crystal & space group & system & method & remark & result & experiment \\
\hline
Ti3B2O & C2/m & - & TM & doubtful: it includes the strain energy of another functional's geometry & formation energy per atom -1.29 eV per atom & - \\
ordered Cd$_{0.75}$Hg$_{0.25}$Se & #6 & - & GGA-PBEsol & doubtful: the gap is so narrow that the bands may be crossed or inverted & calculated direct gap E$_g$,dir 0.134 eV & - \\
Mn$_3$Ta$_2$Hf & #139 & I4/mmm order with 67% unlike pairs & PBEsol+DMFT & - & largest long-lived d-shell local moment in the paramagnetic state 0.234 μB; max. d-shell μ$_{inst}$ 1.805 μB; effective mass enhancement 1.303 & - \\
GaLa$_3$ & #123 & - & HSE & doubtful: it relaxed to a cell whose proportions differ from the given one's by over 8%; without LO-TO splitting & maximum zone-center phonon frequency (no LO-TO splitting) 126 cm⁻¹ & - \\
MnCaO$_2$ & #123 & spins 90° spiral & HSE & - & calculated band gap E$_g$ 0.00 eV & - \\
Cr5Co3 & Cmmm & - & GGA-PBEsol & - & density of states within about 0.2 eV of the Fermi energy 1.044 states/eV per atom; degree of spin polarisation around E$_F$ 28.10 %; Hill shear modulus 115.5 GPa; Hill-averaged Young's modulus 302.4 GPa; max. atomic spin moment m$_s$ 0.671 μB; Poisson's ratio from the Hill-averaged bulk and shear moduli 0.309 & - \\
Y2S2Te & Immm & - & r²SCAN & - & calculated band gap E$_g$ 2.22 eV & - \\
RuLaLiCsO$_6$ & #216 & - & PBEsol+DMFT & - & largest long-lived d-shell local moment in the paramagnetic state 0.508 μB; max. d-shell μ$_{inst}$ 1.762 μB; effective mass enhancement 1.258 & - \\
R-niobia & - & +1.2% uniaxial strain along [001] & HSE & doubtful: two programs disagree under PBEsol & maximum first-shell bond length around niobium 2.260 Å & - \\
double perovskite YBa$_2$SbO$_6$ & - & - & SCAN+rVV10 & - & formation energy per atom -3.08 eV per atom & - \\
TaBiBa$_2$O$_6$ & #148 & +2.4% shear strain between [1-100] and [0001] & r²SCAN & - & calculated direct gap E$_g$,dir 2.916 eV & TaBiBa2O6 (R-3): band gap 3.2 eV (film, 40 nm, optical absorption) \\
ordered W$_{0.5}$Mo$_{0.5}$S$_2$ & #187 & - & GFN1-xTB (tight binding) & doubtful: it relaxed to a cell whose proportions differ from the given one's by over 8% & second-order elastic constant C$_{33}$ 86.15 GPa; second-order elastic constant C$_{44}$ 9.74 GPa; Poisson's ratio from the Hill-averaged bulk and shear moduli 0.278 & - \\